Simulation summary

DFT-LDA gives Cd5Zn2SSe6 (R3m) a theoretical largest eigenvalue gap in the neighborhood of the Fermi level of 0.346 eV and a theoretical energy of the lowest unoccupied state relative to the highest occupied state of 0.346 eV.
In experiments on undoped LiO (P63/mmc), the optical gap is 3.0 eV (powder, 295 K, UV/Vis diffuse reflectance). DFT (PBEsol) predicts that N substituting for O (site 2 of 2) in LiO (P-62m) (1 in 18) has a theoretical largest eigenvalue gap in the neighborhood of the Fermi level of 0.887 eV and a theoretical energy of the lowest unoccupied state relative to the highest occupied state of 0.000 eV.
HSE06 hybrid DFT gives a neutral Ti-on-Zr antisite defect (TiZr) (site 1 of 2) in HfZr2TiO8 (Cmm2) (simulation box of 24 atoms) a theoretical largest eigenvalue gap in the neighborhood of the Fermi level of 4.020 eV and a theoretical energy of the lowest unoccupied state relative to the highest occupied state of 4.020 eV.
Experimentally, undoped GeO2 (rutile, P42/mnm) has a band gap of 4.68 eV. HSE06@PBE predicts that N substituting for O in rutile GeO2 (P42/mnm) (1 in 16) (remark: doubtful) has a theoretical largest eigenvalue gap in the neighborhood of the Fermi level of 2.732 eV.
rev-vdW-DF2 predicts that GeBi2Se2Te2 (R3m) (remark: doubtful: the k-points may have missed a band edge, or a crossing of bands) has a theoretical largest eigenvalue gap in the neighborhood of the Fermi level of 0.295 eV and a theoretical energy of the lowest unoccupied state relative to the highest occupied state of 0.295 eV.
Measurements on undoped In0.5Ga0.5P (CuPt-ordered, R3m) find a band gap of 1.85 eV (298 K, ordered alloy, smallest gap observed). DFT (PBEsol) gives a Hg atom occupying an In lattice site (HgIn) in CuPt-ordered In0.5Ga0.5P (R3m) (1-in-7 replacement) a theoretical largest eigenvalue gap in the neighborhood of the Fermi level of 0.551 eV and a theoretical energy of the lowest unoccupied state relative to the highest occupied state of 0.000 eV.
r2SCAN+D3(BJ) predicts that Br substituting for Te (site 2 of 3) in Bi2Sb2Se3Te3 (R3m) (1 in 12) has a theoretical largest eigenvalue gap in the neighborhood of the Fermi level of 0.388 eV and a theoretical energy of the lowest unoccupied state relative to the highest occupied state of 0.000 eV.
Experimentally, YTaO4 (P2/c) has an optical gap of 5.1 eV (at an unstated temperature, from absorption and luminescence, on a powder). HSE06@PBE gives a neutral H interstitial in M'-YTaO4 (P2/c) (24-atom cell) a theoretical largest eigenvalue gap in the neighborhood of the Fermi level of 4.499 eV, a theoretical energy of the lowest unoccupied state relative to the highest occupied state of 1.276 eV, a total spin moment per cell of 1 Bohr magnetons and a maximum local spin moment of 0.422 Bohr magnetons.
HSE06@PBE gives a neutral O-site vacancy (VO) (next to 2 Zr) in ordered Hf0.5Zr0.5O2 (P-4m2) (simulation box of 24 atoms) a theoretical largest eigenvalue gap in the neighborhood of the Fermi level of 3.714 eV and a theoretical energy of the lowest unoccupied state relative to the highest occupied state of 2.066 eV.
Experiment gives NaGe3P3 (Pmc21) a band gap of 2.06 eV (powder, diffuse reflectance). DFT-LDA gives NaGe3P3 (Pmc2_1) a theoretical largest eigenvalue gap in the neighborhood of the Fermi level of 0.907 eV and a theoretical energy of the lowest unoccupied state relative to the highest occupied state of 0.907 eV.
PBEsol+D3(BJ) predicts that a neutral As-site vacancy (VAs) (site 3 of 3) in Al7P4As3 (R3m) (simulation box of 42 atoms) has a theoretical largest eigenvalue gap in the neighborhood of the Fermi level of 0.563 eV and a theoretical energy of the lowest unoccupied state relative to the highest occupied state of 0.000 eV.
Experimentally, SbSeBr (Pnma) has a band gap of 1.92 eV (single crystal, photoconductivity spectrum). MS2 predicts that antimony selenide bromide (SbSeBr) (Pnma) has a theoretical largest eigenvalue gap in the neighborhood of the Fermi level of 1.380 eV and a theoretical energy of the lowest unoccupied state relative to the highest occupied state of 1.380 eV.
r2SCAN meta-GGA predicts that a Zr atom occupying a Sc lattice site (ZrSc) in YScTa2O8 (P2) (1-in-4 replacement) has a theoretical largest eigenvalue gap in the neighborhood of the Fermi level of 4.584 eV and a theoretical energy of the lowest unoccupied state relative to the highest occupied state of 0.000 eV.
HSE06@PBE predicts that a neutral As-on-Sb antisite in Ga4PAs2Sb (Pmm2) (32-atom cell) has a theoretical largest eigenvalue gap in the neighborhood of the Fermi level of 0.973 eV and a theoretical energy of the lowest unoccupied state relative to the highest occupied state of 0.973 eV.
In the lab, undoped MgSiAs2 (I-42d) shows an optical gap of 1.83 eV (at an unstated temperature). LAK predicts that Sn substituting for Si in chalcopyrite MgSiAs2 (I-42d) (1 in 8) has a theoretical largest eigenvalue gap in the neighborhood of the Fermi level of 1.855 eV and a theoretical energy of the lowest unoccupied state relative to the highest occupied state of 1.855 eV.
DFT (PBE) gives a neutral Ge-on-N antisite defect (GeN) (site 2 of 4) in Mg2GeSiN4 (Pc) (simulation box of 32 atoms) a theoretical largest eigenvalue gap in the neighborhood of the Fermi level of 1.628 eV and a theoretical energy of the lowest unoccupied state relative to the highest occupied state of 0.495 eV.
DFT (PBE) gives CuAlNCl (P3m1) a theoretical largest eigenvalue gap in the neighborhood of the Fermi level of 1.952 eV and a theoretical energy of the lowest unoccupied state relative to the highest occupied state of 1.952 eV.
HSE06 hybrid DFT predicts that Cd substituting for Ga (site 3 of 4) in Ga4SeS3 (P3m1) (1 in 16) has a theoretical largest eigenvalue gap in the neighborhood of the Fermi level of 1.573 eV and a theoretical energy of the lowest unoccupied state relative to the highest occupied state of 0.000 eV.
In experiments on undoped Ga0.25Al0.75As (alloy, F-43m), the band gap is 2.0 eV (300 K, indirect, Schottky barrier photoresponse). MS2 gives Ge substituting for Al (site 1 of 6) in GaAl3As4 (Pm) (8.33% Ge) a theoretical largest eigenvalue gap in the neighborhood of the Fermi level of 0.788 eV and a theoretical energy of the lowest unoccupied state relative to the highest occupied state of 0.000 eV.
HSE06@PBE gives a neutral Si-on-Ge antisite defect (SiGe) in Sn2GeSiO8 (Cmm2) (simulation box of 48 atoms) a theoretical largest eigenvalue gap in the neighborhood of the Fermi level of 3.350 eV and a theoretical energy of the lowest unoccupied state relative to the highest occupied state of 3.350 eV.
HSE06@PBE predicts that a neutral Te-site vacancy (VTe) in WMoS3Te (P3m1) (simulation box of 24 atoms) has a theoretical largest eigenvalue gap in the neighborhood of the Fermi level of 0.778 eV and a theoretical energy of the lowest unoccupied state relative to the highest occupied state of 0.778 eV.
PBE+D3(BJ) gives Sb substituting for Sn in CdZnSnGeO6 (R3) (1 in 4) a theoretical largest eigenvalue gap in the neighborhood of the Fermi level of 1.232 eV and a theoretical energy of the lowest unoccupied state relative to the highest occupied state of 0.000 eV.
LAK predicts that a neutral Al-on-Si antisite defect (AlSi) (site 2 of 2) in AlSi2TaO8 (I-4m2) (simulation box of 24 atoms) has a theoretical largest eigenvalue gap in the neighborhood of the Fermi level of 5.278 eV and a theoretical energy of the lowest unoccupied state relative to the highest occupied state of 0.000 eV.
Measurements on TiO2 (TiO2(B)) find a band gap of 3.0 eV (n-type). revPBE predicts that titanium(IV) oxide (TiO2) (Fd-3m) has a theoretical largest eigenvalue gap in the neighborhood of the Fermi level of 3.348 eV and a theoretical energy of the lowest unoccupied state relative to the highest occupied state of 3.348 eV.